Crystal, Space group, Case, experiment, Functional, Average volume per atom [A^3/atom]
Al2C, P-3m1, -, -, DFT-LDA, 12.0
La6CuAuGa4, I4/mmm, -, -, SOGGA, 24.8
SnSiO4, Cmmm, -, -, SevenNet-l3i5 (machine-learned potential), 10.1
Sr2CaAg3, P4/mmm, -, -, BLYP, 29.7
Zn3Se2Te, I-4m2, -, -, PET-OMat-S+D3(BJ) (machine-learned potential), 24.5
NbVB8, C2/m, at 12 GPa, -, r²SCAN, 8.1
NO2, Im-3, at 2 GPa, "NO2 (Im-3) at ambient pressure: volume = 12.94 Å³/atom (100 K, diffraction)", HSE06+D3, 11.7
NbRuZn, P63/mmc, -, -, DFT-LDA, 14.3